DFT results

vdW-DF-cx run on NbSi3C2Ge2 in P3m1 finished: calculated band gap = 0.00 eV
PBE run on ordered Cs0.8K0.2F in C2/m finished: volume = 26.9 Å³/atom
MS2 run on InBC in P-6m2 finished: density of states within about 0.2 eV of the Fermi level = 0.209 states/eV per atom, mean Fermi velocity = 8.940 10⁵ m/s
r2SCAN+rVV10 run on RuRhCo2 in Cmmm, -0.8% isotropic strain within the (001) plane (remark: doubtful) finished: volume = 12.5 Å³/atom
PBE run on Fe3Ni3AsP2 in Pm finished: mean distance from the Ni site to its first shell of neighbours = 2.563 Å
PBE run on bcc niobium finished: bulk modulus = 169 GPa; vs experimental value: bulk modulus = 163.78 GPa (298 K)
rSCAN run on Ge2AlTaO6 in P4/mmm (remark: doubtful) finished: hole mass (harmonic mean over directions) = 1.624 m_e
PBEsol run on gray antimony (Sb), under uniaxial strain of +1.5% in the [0001] direction, other dimensions fixed finished: energy relative to the unstrained cell = 0.464 meV/atom, uniaxial stress, positive in tension = 0.743 GPa
PBEsol run on wurtzite aluminum antimonide finished: bulk modulus = 54 GPa; vs experimental value: AlSb (zincblende, F-43m): bulk modulus = 58.2 GPa
AM05 run on RuRhAl in Pmmm finished: density of states within about 0.2 eV of the Fermi level = 1.266 states/eV per atom, mean Fermi velocity = 2.995 10⁵ m/s, spin polarisation near the Fermi level = -2.14 %, largest spin moment on one atom = 0.344 μB
PET-OMAD-S+D3(BJ) (machine-learned potential) run on MoSeTe in P-3m1, -1.2% biaxial strain in the (0001) plane finished: energy relative to the unstrained cell = 3.516 meV/atom, mean in-plane stress, positive in tension = -2.294 GPa
PBEsol run on ordered Zr0.5Ti0.5O2 in I-4m2, -1% isotropic strain within the (001) plane finished: energy relative to the unstrained cell = 2.129 meV/atom, mean in-plane stress, positive in tension = -2.610 GPa
PET-OMat-S (machine-learned potential) run on ordered HfSn0.5Si0.5O4 in I-4m2 finished: bulk modulus = 197 GPa
PW91 run on RbCuAlN2 in P-4m2, +1.5% isotropic strain within the (001) plane finished: density of states within about 0.2 eV of the Fermi level = 0.592 states/eV per atom
r2SCAN run on ordered W0.5Mo0.5Al5 in P312, +1% isotropic strain within the (10-10) plane finished: density of states within about 0.4 eV of the Fermi level = 0.183 states/eV per atom
SevenNet-0 (machine-learned potential) run on HfZrW2Cr2 in Imm2, -0.8% uniaxial strain along [010] finished: energy relative to the unstrained cell = 0.557 meV/atom, uniaxial stress, positive in tension = -1.274 GPa
MACE-MPA-0 (machine-learned potential) run on TiCoNi2Al2 in Amm2 finished: energy of formation = -0.55 eV/atom
PBE+U run on Lu2Gd2C7 in P21/c finished: net moment = 0.00 μB/atom
PBEsol run on manganese titanate (MnTiO3) in R3c, under 2.5 GPa pressure finished: lattice constant a = 5.130 Å, lattice constant c = 13.64 Å, density = 4.831 g/cm³, mean distance to the nearest neighbour = 1.908 Å; vs experimental value: MnTiO3 (LiNbO3 structure (MnTiO3 II), R3c) at ambient pressure: a = 5.205, c = 13.7 Å; MnTiO3 (LiNbO3 structure (MnTiO3-II), R3c) at ambient pressure: density = 4.68 g/cm³
WC run on iron(II) iodide (FeI2), free-standing 2D crystal (remark: doubtful: it includes the strain energy of another functional's geometry) finished: energy of formation = -0.24 eV/atom
MACE-MPA-0 (machine-learned potential) run on rhombohedral lithium niobate in R3c (remark: without LO-TO splitting) finished: top optical phonon = 844 cm-1; vs experimental value: LiNbO3 (R-3): highest zone-centre phonon = 738 cm⁻¹ (powder, Raman scattering)
SevenNet-0+D3(BJ) (machine-learned potential) run on CaCdZnTe3 in P3m1 (remark: without LO-TO splitting) finished: top optical phonon = 218 cm-1
PBE run on α-alumina, -3.6% isotropic strain within the (0001) plane finished: static permittivity = 9.5; vs experimental value: unstrained Al2O3 (R-3c): static permittivity = 9.9 (ceramic, 99% alumina)
PET-OMAD-S (machine-learned potential) run on Hg8S5Se3 in P3m1 finished: volume = 26.6 Å³/atom